{"formula": "In3Al2P2Sb3", "sg": "R3m", "case": "+3% biaxial strain in the (0001) plane", "xc": "r²SCAN+D3(BJ)-ATM+SOC", "calculated band-gap energy [eV]": 0.0}
{"formula": "Sn3NbS2Se3", "sg": "P3m1, trigonal", "xc": "rVV10", "remark": "without LO-TO splitting", "highest-frequency Γ mode without LO–TO splitting [cm-1]": 323}
{"formula": "Ba2SrMn2O8", "sg": "R-3m, rhombohedral", "xc": "DFT (PBEsol)", "elastic constant C44 [GPa]": 34.43, "highest Γ-point phonon frequency of the simulation cell [cm-1]": 860.1, "max. atomic spin moment m_s [μB]": 1.436, "ν (Hill average)": 0.323, "v_L (polycrystal) [km/s]": 4.903, "v_t (polycrystal) [km/s]": 2.505}
{"formula": "Na4AgF4Br", "sg": "Cm, monoclinic", "xc": "DFT (PBEsol)", "remark": "doubtful: the cell and its end members may not have kept one structure", "ΔH_mix relative to Ag5F4Br (I4/m) and Na5F4Br (I4/m) [meV per atom]": 0.025}
{"formula": "CsScGeBr3Cl3", "sg": "P1, triclinic", "xc": "LC-ωPBE", "calculated band-gap energy [eV]": 9.2}
{"formula": "VCr2", "sg": "I4/mmm", "xc": "TM", "formation energy [eV/atom]": -0.1}
{"formula": "chalcopyrite zinc tin phosphide", "case": "-1.5% strain applied along the [110] axis", "xc": "DFT (PBEsol)", "calculated E_g (direct) [eV]": 0.733, "measured": "unstrained ZnSnP2 (I-42d): band gap 1.66 eV"}
{"formula": "AgCu5Sn2", "sg": "Amm2, orthorhombic", "xc": "DFT (PBEsol)", "volume per atom [A^3/atom]": 15}
{"formula": "CsBa2TaO5", "sg": "Immm, orthorhombic", "xc": "MACE-MPA-0 (machine-learned potential)", "shear modulus (VRH average) [GPa]": 36.32, "E_VRH [GPa]": 93.24, "ν (Hill average)": 0.284, "v_L (polycrystal) [km/s]": 4.310, "v_t (polycrystal) [km/s]": 2.369, "elastic Debye temperature θ_D [K]": 294.3}
{"formula": "NaRa2O6Cl", "sg": "Fm-3m, cubic", "xc": "r²SCAN+D3(BJ)", "lowest zone-center optical phonon frequency (negative if imaginary) [cm-1]": 101.0, "one-third of the trace of the high-frequency dielectric tensor": 3.675, "isotropically averaged refractive index n(λ → ∞)": 1.917, "birefringence Δn (n_e − n_o)": 0.000}
{"formula": "NbGa", "sg": "Cmcm, orthorhombic", "xc": "BEEF-vdW", "formation energy [eV/atom]": -0.3}
{"formula": "In2NAs", "sg": "P3m1, trigonal", "case": "under biaxial strain of -3% in the (10-10) plane", "xc": "PET-MAD-S 1.6 (machine-learned potential)", "strain energy [meV per atom]": 18.32, "mean in-plane normal stress in the tension-positive convention [GPa]": -4.598}
{"formula": "CaGeF6", "sg": "Fm-3m, cubic", "case": "keeping the CaTiF6 lattice", "xc": "DFT (r2SCAN)", "calculated band-gap energy [eV]": 6.9}
{"formula": "CdZrZn2", "sg": "P4/mmm", "case": "on the lattice of MgZrZn2", "xc": "DFT (PBEsol)", "in-plane ρ_0 × λ (⊥ c) [10⁻¹⁶ Ω m²]": 11.37, "bulk resistivity × MFP, c direction [10⁻¹⁶ Ω m²]": 13.81}
{"formula": "Nb4VRu", "sg": "P4/mmm, tetragonal", "xc": "SevenNet-0 (machine-learned potential)", "bulk elastic modulus [GPa]": 190}
{"formula": "Pd2AgAu", "sg": "P2/m, monoclinic", "xc": "DFT-LDA", "volume per atom [A^3/atom]": 15}
{"formula": "half-Heusler TiIrSb", "sg": "F-43m", "xc": "DFT (PBEsol)", "shear modulus (VRH average) [GPa]": 67.90, "E_VRH [GPa]": 180.2, "elastic constant C11 [GPa]": 254.4, "elastic constant C12 [GPa]": 132.8, "elastic constant C44 [GPa]": 73.11, "highest Γ-point phonon frequency of the simulation cell [cm-1]": 281.2}
{"formula": "CsKCaBrI3", "sg": "Imm2, orthorhombic", "xc": "DFT (r2SCAN)", "electron effective mass [mₑ]": 0.36}
{"formula": "Rb2CdF4", "sg": "I4/mmm, tetragonal", "xc": "vdW-DF2", "volume per atom [A^3/atom]": 21}
{"formula": "SrMgAu2Sn", "sg": "I-4m2, tetragonal", "xc": "DFT (PBEsol)", "volume per atom [A^3/atom]": 24}
{"formula": "PtPd3Ge2Si2", "sg": "Amm2, orthorhombic", "xc": "DFT (PBEsol)", "volume per atom [A^3/atom]": 15}
{"formula": "NbMoS4", "sg": "Pm, monoclinic", "xc": "GFN1-xTB (tight binding)", "density of electronic states g(E) within roughly 0.4 eV on either side of the Fermi level [states/eV per atom]": 0.642, "highest Γ-point phonon frequency of the simulation cell [cm-1]": 378.1}
{"formula": "In4PSb3", "sg": "R3m, rhombohedral", "case": "under biaxial strain of -4.5% in the (0001) plane", "xc": "DFT-LDA", "volume per atom [A^3/atom]": 30}
{"formula": "Cs2SeI4", "sg": "I4/mmm, tetragonal", "xc": "DFT (r2SCAN)", "volume per atom [A^3/atom]": 53}
{"formula": "BaScB2O6", "sg": "R-3, rhombohedral", "xc": "OFR2", "density of electronic states g(E) within roughly 0.2 eV on either side of the Fermi level [states/eV per atom]": 0.557}
{"formula": "Pt3O8", "sg": "R-3, rhombohedral", "xc": "SevenNet-0 (machine-learned potential)", "volume per atom [A^3/atom]": 11}
{"formula": "ZrAuAl", "sg": "F-43m, cubic", "xc": "GW (G₀W₀@r²SCAN)", "calculated band-gap energy [eV]": 1.0}
{"formula": "MgAu2SiSe4", "sg": "Pmn21, orthorhombic", "xc": "DFT-LDA", "calculated band-gap energy [eV]": 1.1}
{"formula": "Zn2N", "sg": "Pnnm", "xc": "DFT (r2SCAN)", "volume per atom [A^3/atom]": 12}
{"formula": "WZ aluminum arsenide", "case": "under 3 GPa pressure", "xc": "DFT (r2SCAN)", "remark": "without LO-TO splitting", "highest-frequency Γ mode without LO–TO splitting [cm-1]": 382, "measured": "AlAs (zinc blende, F-43m) at ambient pressure: highest zone-centre phonon 363 cm⁻¹ (Raman)"}
{"formula": "VRu", "sg": "P4/mmm, tetragonal", "xc": "rMS-RPBEl", "volume per atom [A^3/atom]": 13, "measured": "volume 13.55 Å³/atom (diffraction)"}
{"formula": "TlGa4AlSb6", "sg": "P3m1, trigonal", "xc": "DFT-LDA", "elastic constant C44 [GPa]": 25.45, "ν (Hill average)": 0.274, "v_L (polycrystal) [km/s]": 3.896, "v_t (polycrystal) [km/s]": 2.175, "elastic Debye temperature θ_D [K]": 234.2}